Task: estimate the LDA result for hcp Hf (space group P63/mmc) (+2% uniaxial strain along [11-20]).
Answer: calculated energy band gap 0.00 eV
As measured, unstrained Hf (P63/mmc) has a band gap of 0 eV (a metal, no gap).

Task: estimate the PBE0@PBE result for a free-standing 2D crystal of zirconium disulfide.
Answer: calculated energy band gap 2.76 eV

Q: What does HSE06@PBE give for Dion–Jacobson rubidium lanthanum tantalate?
A: The calculated energy band gap is 4.11 eV.
Experimentally, it has an optical gap of 3.88 eV (roughly, at an unstated temperature, from a Tauc plot, on a powder).

Q: What does B3LYP give for SnGeSi6 (space group P-42m) (at 6 GPa)?
A: The calculated energy band gap is 1.26 eV.

Q: What does GW (G0W0 from PBE) give for HfPtSi (space group F-43m) (+2% biaxial strain in the (110) plane, other dimensions held)?
A: The calculated energy band gap is 1.42 eV.

Q: What does HSE03 give for Ti4Cr3N7 (space group C2/m) (on the lattice of Zr4Cr3N7) (remark: doubtful)?
A: The calculated energy band gap is 0.00 eV.

Task: estimate the GGA-PBE result for LiSnH3 (space group P4mm).
Answer: calculated energy band gap 0.23 eV

Task: estimate the GGA-PBE result for Mg4TiN4 (space group P-43m) (on the lattice of Mg4ZrN4).
Answer: calculated energy band gap 2.08 eV